Computed values

Hf2ZrSSe5 (P3m1), +1.6% biaxial strain in the (0001) plane by vdW-DF-C09 => calculated minimum direct band gap 0.851 eV
CaCu5-type YCo5 by DFT (PBE) => enthalpy of formation -0.1 eV per atom
manganese nickel aluminum carbide (Mn6NiAlC2) (P4/mmm) by PET-OMat-S (machine-learned potential) => lowest Γ-point phonon frequency excluding acoustic modes (imaginary reported as negative) 121.0 cm⁻¹
Y2ScGaAlN5 (Cm), +1.5% uniaxial strain along [100] by DFT (PBEsol) => calculated E_gap 0.9 eV
SnBiSbTe4 (R3m) by PET-MAD-S 1.6 (machine-learned potential) (remark: doubtful: it includes the strain energy of another functional's geometry) => enthalpy of formation -0.2 eV per atom
sodium lithium aluminum hydride (Na2LiAlH6) (Fm-3m), +2% uniaxial strain along [110] by HSE06@PBE => calculated minimum direct band gap 3.838 eV
barium lanthanum ruthenium oxide (Ba2LaRuO6) (R-3) by DFT (PBE) => enthalpy of formation -2.4 eV per atom
BaAuTeF (P4/nmm) by PET-MAD-S 1.6+D3(BJ) (machine-learned potential) => volume 24 Å3/atom
indium scandium nitride (InScN2) (R3m), on the lattice of InAlN2 by DFT (PBEsol) => lowest Γ-point phonon frequency excluding acoustic modes (imaginary reported as negative) 65.58 cm⁻¹, one-third of the trace of the high-frequency dielectric tensor 6.726, static refractive index n(0) averaged over directions 2.593
scandium indium aluminum oxide (ScInAl2O6) (P-3m1) by DFT (PBEsol) => elastic stiffness constant C13 143.9 GPa, elastic stiffness constant C33 314.9 GPa, elastic stiffness constant C44 124.4 GPa
Ga3P2As (P3m1), +3.6% shear strain between [1-100] and [0001] by PW91 => orientationally averaged effective hole mass (harmonic average) 0.177 m_0
La2Cl3I3 (Amm2) by PBE+D3(BJ) (remark: doubtful) => electron effective mass m* 1.61 m_0
cadmium mercury telluride (Cd6HgTe7) (R3m) by RPBE => electron effective mass m* 0.04 m_0
tantalum zirconium carbide (TaZrC2) (R-3m), on the lattice of TaNbC2 by PET-OMat-S (machine-learned potential) (remark: without LO-TO splitting) => highest optical phonon frequency at Γ 729 cm⁻¹
argutite (GeO2) by DFT (PBEsol) => volume 9 Å3/atom; vs measured: volume = 9.23 Å³/atom (diffraction)
Sr2Cu3O4I2 (I4/mmm) by PW91 => enthalpy of formation -1.5 eV per atom